Simulation summary

LiNd3NiO8Yb [#5] by r2SCAN+U → average volume per atom 13 Å³ per atom
MnAlF5 [Cmcm] by DFT (PBE) → average volume per atom 13 Å³ per atom [experiment: volume = 12.03 Å³/atom (diffraction)]
CsInO2 [I-42d] by hybrid DFT (HSE06) → theoretical minimum direct band gap 3.41 eV
Ta3Re2Ni2C3 [I4/mmm] by DFT (r2SCAN) → mass per unit volume 15.03 g/cm³, atomisation energy per atom 7.46 eV/atom, D(EF) 0.39 per eV per atom
rutile-type IrO2 by r2SCANh → highest magnetic moment on any atom 0.37 μ_B, saturation magnetic polarisation Js 0.30 T
Cl2S [#4] by r2SCAN+rVV10 → mass per unit volume 2.20 g/cm³, energy above the convex hull of competing phases 66 meV/atom, atomisation energy per atom 2.15 eV/atom
KAgS [P4/nmm] by DFT (r2SCAN) → average volume per atom 24 Å³ per atom
BrO2PbSb [#63] by r2SCAN+rVV10 → mass per unit volume 7.45 g/cm³, energy above the convex hull of competing phases -64 meV/atom, atomisation energy per atom 4.01 eV/atom
B4Os2Ta5 [#71] by DFT (PBE) → magnetization M 0.0 μB/atom
K6Mn7O18Sb3 [#1] by r2SCAN+U → mass per unit volume 4.43 g/cm³, energy above the convex hull of competing phases 37 meV/atom
F6LiV2 [#163], transition: Curie by r2SCAN+U fit to orders, mean field → mean-field estimate of the Curie point from Jij fitted to spin-configuration energies 159 K
MnFeAs [P-62m] by DFT (PBE) → magnetization M 1.5 μB/atom